DFT results

Calculations on lead diselenide (space group Fd3̄m, No. 227) with DFT-r2SCAN yield a volume per atom of 29.8 Å3/atom.
Calculations on Ni3Pt4Ga (space group I4/mmm) with DFT-r2SCAN yield a volume per atom of 13.4 Å3/atom.
With DFT-r2SCAN, we obtain for Ge3 P4 (space group I4̄2m, No. 121) a volume per atom of 20.6 Å3/atom.
Calculations on silver antimonide (Ag₃Sb) (space group Fm3̄m, No. 225) with DFT-r2SCAN yield a volume per atom of 19.8 Å3/atom. Experimentally, Ag3Sb (Pmm2) has a volume of 18.69 Å³/atom (diffraction).